When OsSe2 (space group Pnnm) is calculated with HSE06+D3, the heat of formation is -0.4 eV atom⁻¹. As measured, OsSe2 (cubic, Pa-3) has a formation enthalpy of -120.1 kJ/mol, or -0.4149 eV/atom (298 K).

When MnFeP4 (space group P2/m) is calculated with GGA-PBE, the computed energy gap is 0.0 eV.

We ran r2SCAN0 on K3LuBr6 (space group R3) and found that its computed Eg (direct) is 6.85 eV, its mass density is 3.43 g/cm3 and its decomposition energy ΔEd (compound minus competing phases) is -4 meV per atom.

We ran HSE06 on LiGaSeS (space group Pna2_1) and found that its total magnetic moment per atom is 0.0 Bohr magnetons per atom.

We ran r²SCAN on GdOF (space group P6_3/m) and found that its heat of formation is -3.9 eV atom⁻¹. When GdOF (R-3m) is measured, the formation enthalpy is -1201 kJ/mol (powder, 298 K, oxide melt drop solution calorimetry).

We ran r²SCAN on cristobalite-type PON (space group I2_12_12_1) (treated as non-magnetic) and found that its bulk modulus B0 is 58 GPa. Experiment gives PON (cristobalite-type, I-42d) a bulk modulus of 80 GPa (298 K, rough Birch-Murnaghan fit to all P-V data, including above the 12-20 GPa transition, synchrotron X-ray diffraction compression).

We ran r²SCAN on Cu4Mg5S7 (space group P-3m1) and found that its total magnetic moment per atom is 0.0 Bohr magnetons per atom.

When ZrNBr (space group R-3m) is calculated with HSE06, the computed energy gap is 2.3 eV.

When ScAsO3 (space group R3m) is calculated with r2SCAN+D4, the heat of formation is -2.6 eV atom⁻¹.

When Ba2PbI6 (space group P-62m) is calculated with HSE06+D3, the computed Eg (direct) is 3.66 eV, the mass density is 6.15 g/cm3 and the decomposition energy ΔEd (compound minus competing phases) is 1 meV per atom.

We ran GGA-PBE on Sr2RuH6 (space group Fm-3m) and found that its heat of formation is -0.6 eV atom⁻¹.

We ran HSE06 on Cs2AgSb (space group Cmcm) and found that its computed Eg (direct) is 1.75 eV, its mass density is 4.75 g/cm3 and its decomposition energy ΔEd (compound minus competing phases) is -115 meV per atom.

We ran r2SCAN+rVV10 on RbAgO (space group I4/mmm) and found that its cell volume per atom is 24 A^3/atom. Experiment gives it a volume of 23.74 Å³/atom (diffraction).

We ran r²SCAN on CsCl-type GdAl (space group Pm-3m) and found that its largest local moment is 7.28 Bohr magnetons, its volume magnetization μ0M is 0.00 T, its magnitude of the spin polarization at the Fermi level is 0.0 % and its magnetic energy difference ΔE = E_other − EFM (lowest-energy other order) is -57 meV per magnetic atom.

When Mn4As2S (space group Pmmn) is calculated with r²SCAN, the largest local moment is 4.24 Bohr magnetons and the volume magnetization μ0M is 0.00 T.

When KPbVO4 (space group Pnma) is calculated with r²SCAN, the mass density is 5.32 g/cm3, the decomposition energy ΔEd (compound minus competing phases) is -16 meV per atom and the cohesive energy per atom is 5.05 eV atom⁻¹.